We ran r2SCAN+D4 on Ra3SrO4 (Cmmm) (remark: without LO-TO splitting) and found that its maximum zone-center phonon frequency (no LO-TO splitting) is 411 cm⁻¹. When BaRhSbO6 (P312) is calculated with SevenNet-0+D3(BJ) (machine-learned potential) (remark: without LO-TO splitting), the maximum zone-center phonon frequency (no LO-TO splitting) is 588 cm⁻¹. When Al3Ga2Sb2As3 (Cm) (-0.5% biaxial strain in the (001) plane) is calculated with HSE (remark: without LO-TO splitting), the maximum zone-center phonon frequency (no LO-TO splitting) is 361 cm⁻¹. We ran MACE-MPA-0 (machine-learned potential) on WHfTiO6 (P1) (remark: without LO-TO splitting) and found that its maximum zone-center phonon frequency (no LO-TO splitting) is 836 cm⁻¹. When Ca2CuO3 (Immm) (+2% biaxial strain in the (100) plane, other dimensions held) is calculated with r²SCAN (remark: without LO-TO splitting), the maximum zone-center phonon frequency (no LO-TO splitting) is 589 cm⁻¹. As measured, unstrained Ca2CuO3 (Immm) has a highest zone-centre phonon of 670 cm⁻¹ (powder, FTIR transmission). When NaHClBr (Cm) (-0.75% biaxial strain in the (100) plane) is calculated with GGA-PBEsol (remark: without LO-TO splitting), the maximum zone-center phonon frequency (no LO-TO splitting) is 1200 cm⁻¹. When NbS2 (R-3m) (-1.5% biaxial strain in the (0001) plane) is calculated with rVV10 (remark: without LO-TO splitting), the maximum zone-center phonon frequency (no LO-TO splitting) is 387 cm⁻¹. In the lab, unstrained NbS2 (3-layer polytype, R3m) shows a highest zone-centre phonon of 450 cm⁻¹ (Raman spectroscopy). When Ag2CdZrS4 (I-42m) is calculated with PET-MAD-S 1.6 (machine-learned potential) (remark: without LO-TO splitting), the maximum zone-center phonon frequency (no LO-TO splitting) is 363 cm⁻¹. When Ta3W2 (I4/mmm) is calculated with HSE (remark: without LO-TO splitting), the maximum zone-center phonon frequency (no LO-TO splitting) is 183 cm⁻¹. When Y6C2NO3 (C2/m) is calculated with SevenNet-0 (machine-learned potential) (remark: without LO-TO splitting), the maximum zone-center phonon frequency (no LO-TO splitting) is 475 cm⁻¹. When Lu4N2O3 (C2/m) (on the lattice of La4N2O3) is calculated with GGA-PBEsol (remark: without LO-TO splitting), the maximum zone-center phonon frequency (no LO-TO splitting) is 495 cm⁻¹. We ran r²SCAN on Heusler MnCo2Ge (-1.5% biaxial strain in the (001) plane) (remark: without LO-TO splitting) and found that its maximum zone-center phonon frequency (no LO-TO splitting) is 290 cm⁻¹. When Mg7In (Fm-3m) is calculated with LDA (remark: without LO-TO splitting), the maximum zone-center phonon frequency (no LO-TO splitting) is 250 cm⁻¹. We ran GGA-PBEsol on KTlPb2Cl6 (R3) (+1% biaxial strain in the (10-10) plane) (remark: without LO-TO splitting) and found that its maximum zone-center phonon frequency (no LO-TO splitting) is 232 cm⁻¹. When CoIn (Pm-3m) is calculated with AM05 (remark: without LO-TO splitting), the maximum zone-center phonon frequency (no LO-TO splitting) is 215 cm⁻¹. We ran GGA-PBEsol on SrMgAg5 (I-4m2) (+1.5% uniaxial strain along [001], other dimensions held) (remark: without LO-TO splitting) and found that its maximum zone-center phonon frequency (no LO-TO splitting) is 255 cm⁻¹.